1. In3TeSeS (space group Cm, monoclinic): PBE+D3(BJ) lattice parameter a 20.45 angstrom, lattice parameter b 4.080 angstrom, unit-cell edge length c 9.865 angstrom
2. ordered Ge0.75Si0.25O2 (space group P2, monoclinic), Sb-on-Ge substitution (Sb_Ge) (site 1 of 3), 1 out of 6: DFT (r2SCAN) lattice parameter a 4.359 angstrom, lattice parameter b 5.319 angstrom, unit-cell edge length c 4.806 angstrom, mean dopant–neighbour distance over the 6 closest atoms 2.058 angstrom, change in average atomic volume 5.735 %
3. ZnPS3 (space group C2/m, monoclinic): r²SCAN+D3(BJ) lattice parameter a 5.932 angstrom, lattice parameter b 10.27 angstrom, unit-cell edge length c 6.716 angstrom, crystal density 3.268 g/cm3, mean nearest-neighbour distance 2.126 angstrom, lattice angle β of the conventional cell 107.0 deg [experiment: a = 5.98, b = 10.347, c = 6.806 Å (295 K, powder XRD, on the paper's own axes), density = 3.24 g/cm³ (monoclinic, calculated from lattice parameters, X-ray)]
4. Zr2CSn MAX phase, B-on-C substitution (B_C), 1 out of 8: DFT (PBE) lattice parameter a 3.392 angstrom, unit-cell edge length c 14.72 angstrom, mean dopant–neighbour distance over the 6 closest atoms 2.356 angstrom, change in average atomic volume 0.829 %
5. CdI2-type MgI2: r²SCAN+D3(BJ) lattice parameter a 4.154 angstrom, unit-cell edge length c 6.903 angstrom, crystal density 4.478 g/cm3, mean nearest-neighbour distance 2.920 angstrom, average spacing between adjacent layers 6.903 angstrom [experiment: a = 4.154, c = 6.862 Å (150 K, diffraction), density = 4.43 g/cm³ (298 K)]
6. PdNiB (space group Pmn21): DFT (PBE) lattice parameter a 3.063 angstrom, lattice parameter b 4.519 angstrom, unit-cell edge length c 4.952 angstrom, crystal density 8.525 g/cm3, mean nearest-neighbour distance 2.020 angstrom, shortest nearest-neighbor distance 1.969 angstrom
7. wurtzite CdS (space group P63mc), Br substituting for S, under +0.75% of biaxial strain in the (0001) plane, 1 in 18: DFT (PBE) lattice parameter a 4.235 angstrom, unit-cell edge length c 6.908 angstrom, mean dopant–neighbour distance over the 4 closest atoms 2.914 angstrom, change in average atomic volume 1.642 %
8. AlInZn3O6 (space group R3m, rhombohedral), Tl-on-Zn substitution (Tl_Zn) (site 1 of 3), 1 out of 12: DFT (r2SCAN) lattice parameter a 3.273 angstrom, unit-cell edge length c 41.70 angstrom, mean dopant–neighbour distance over the 4 closest atoms 2.208 angstrom, change in average atomic volume 2.517 %
9. MoHfN2 (space group P-6m2, hexagonal), vanadium-on-Mo substitution, 11.1% V-doped: DFT (PBEsol) lattice parameter a 2.969 angstrom, unit-cell edge length c 5.489 angstrom, mean dopant–neighbour distance over the 6 closest atoms 2.127 angstrom, change in average atomic volume -0.680 %
10. 1T-SnSe2: PBE+D3(BJ) lattice parameter a 3.842 angstrom, unit-cell edge length c 6.009 angstrom, crystal density 5.982 g/cm3, mean nearest-neighbour distance 2.731 angstrom, average spacing between adjacent layers 6.009 angstrom [experiment: a = 3.811, c = 6.136 Å (diffraction), density = 6.01 g/cm³ (trigonal)]
11. Zn3Sc (space group P6_3/mmc, hexagonal), Hf-on-Sc substitution (Hf_Sc), 25% Hf-doped: DFT (PBEsol) lattice parameter a 5.784 angstrom, unit-cell edge length c 4.313 angstrom, mean dopant–neighbour distance over the 12 closest atoms 2.838 angstrom, change in average atomic volume -0.806 %
12. Zr3HfC3N (space group R3m, rhombohedral): DFT (r2SCAN) lattice parameter a 3.301 angstrom, unit-cell edge length c 32.27 angstrom
13. W2Ti (space group P-3m1, trigonal): DFT (PBEsol) lattice parameter a 4.431 angstrom, unit-cell edge length c 2.747 angstrom
14. Al6Co (space group I4/mmm, tetragonal): DFT (PBEsol) lattice parameter a 2.789 angstrom, unit-cell edge length c 26.58 angstrom
15. shandite-type Co3Pb2S2 (space group R-3m): DFT (r2SCAN) lattice parameter a 5.524 angstrom, unit-cell edge length c 13.82 angstrom
16. fcc Co, substitutional Sn atom (Sn_Co), 1 out of 27: DFT (r2SCAN) lattice parameter a 3.551 angstrom, mean dopant–neighbour distance over the 12 closest atoms 2.592 angstrom, change in average atomic volume 3.485 %
17. MnOF (space group Pnma, orthorhombic): rev-vdW-DF2 lattice parameter a 11.33 angstrom, lattice parameter b 3.718 angstrom, unit-cell edge length c 3.237 angstrom, crystal density 4.381 g/cm3, mean nearest-neighbour distance 1.900 angstrom, average spacing between adjacent layers 5.664 angstrom
18. MoAs (space group P6_3/mmc, hexagonal): DFT (r2SCAN) lattice parameter a 3.349 angstrom, unit-cell edge length c 13.31 angstrom
19. In2SbAs (space group P-4m2), Sn substituting for In, 1 in 16: DFT (PBEsol) lattice parameter a 4.471 angstrom, unit-cell edge length c 6.322 angstrom, mean dopant–neighbour distance over the 4 closest atoms 2.755 angstrom, change in average atomic volume 0.733 %
20. Pb2GaHg2Pt (space group R-3m, rhombohedral), Al-on-Ga substitution (Al_Ga), 1 out of 4: DFT (PBE) lattice parameter a 4.731 angstrom, unit-cell edge length c 24.21 angstrom, mean dopant–neighbour distance over the 8 closest atoms 2.909 angstrom, change in average atomic volume -0.685 %
21. Ru2O3 (space group C2/c), F substituting for O (site 2 of 2), 4.17% F: DFT (PBE) lattice parameter a 8.367 angstrom, lattice parameter b 5.303 angstrom, unit-cell edge length c 5.495 angstrom, mean dopant–neighbour distance over the 4 closest atoms 2.209 angstrom, change in average atomic volume 1.006 %
22. SnSiO4 (space group C2221): DFT (PBE) lattice parameter a 7.433 angstrom, lattice parameter b 7.442 angstrom, unit-cell edge length c 7.575 angstrom
23. In3PSb2 (space group P3m1), Ge substituting for Sb (site 2 of 2), 12.5% Ge: DFT (r2SCAN) lattice parameter a 4.437 angstrom, unit-cell edge length c 11.03 angstrom, mean dopant–neighbour distance over the 4 closest atoms 2.616 angstrom, change in average atomic volume -1.960 %
24. ordered GeZr0.5Ti0.5O4 (space group C222, orthorhombic): DFT (PBEsol) lattice parameter a 5.312 angstrom, lattice parameter b 9.957 angstrom, unit-cell edge length c 5.319 angstrom, crystal density 4.868 g/cm3, mean nearest-neighbour distance 1.918 angstrom, mean nearest-neighbour (NN) distance of zirconium for a coordination number of 6 2.064 angstrom
25. FeB-type MnB (space group Pnma): DFT (PBEsol) lattice parameter a 5.376 angstrom, lattice parameter b 2.969 angstrom, unit-cell edge length c 4.074 angstrom, crystal density 6.715 g/cm3, mean nearest-neighbour distance 1.973 angstrom, shortest nearest-neighbor distance 1.801 angstrom [experiment: a = 5.56, b = 2.977, c = 4.145 Å (diffraction, on the paper's own axes), density = 6.45 g/cm³ (orthorhombic, 298 K)]
26. W2Ta2CN3 (space group Cmm2, orthorhombic): DFT (LDA) lattice parameter a 5.644 angstrom, lattice parameter b 5.795 angstrom, unit-cell edge length c 5.005 angstrom
27. cubic ZnTe: DFT (PBEsol) lattice parameter a 6.065 angstrom, crystal density 5.747 g/cm3, mean nearest-neighbour distance 2.626 angstrom, shortest nearest-neighbor distance 2.626 angstrom [experiment: a = 6.101 Å (zincblende, 298 K), density = 5.641 g/cm³ (sphalerite type, 298 K, X-ray diffraction)]
28. ordered Cd0.5Zn0.5S0.5Se0.5 (space group R3m, rhombohedral), Te-on-Se substitution (Te_Se), 1 out of 7: DFT (LDA) lattice parameter a 4.031 angstrom, unit-cell edge length c 19.77 angstrom, mean dopant–neighbour distance over the 4 closest atoms 2.623 angstrom, change in average atomic volume 1.552 %
29. Ni3CoSi8 (space group Pmmm, orthorhombic), Zn-on-Ni substitution (Zn_Ni) (site 2 of 2), 1 out of 6: DFT (LDA) lattice parameter a 3.833 angstrom, lattice parameter b 5.380 angstrom, unit-cell edge length c 7.602 angstrom, mean dopant–neighbour distance over the 8 closest atoms 2.437 angstrom, change in average atomic volume 3.749 %
30. InGaN2 (space group P3m1), O substituting for N (next to 1 Ga and 3 In), under +0.75% of biaxial strain in the (0001) plane (on the ordered crystal's own axes), 1 in 18: DFT (LDA) lattice parameter a 3.349 angstrom, unit-cell edge length c 5.445 angstrom, mean dopant–neighbour distance over the 4 closest atoms 2.102 angstrom, change in average atomic volume 0.481 %
31. Cd6Se5Te (space group P3m1, trigonal): DFT (PBEsol) lattice parameter a 4.348 angstrom, unit-cell edge length c 21.33 angstrom
32. Al4Cu2PtRu (space group Cmm2, orthorhombic), Fe-on-Al substitution (Fe_Al) (site 1 of 3), 6.25% Fe-doped: DFT (PBE) lattice parameter a 5.110 angstrom, lattice parameter b 8.221 angstrom, unit-cell edge length c 5.229 angstrom, mean dopant–neighbour distance over the 12 closest atoms 2.705 angstrom, change in average atomic volume -0.291 %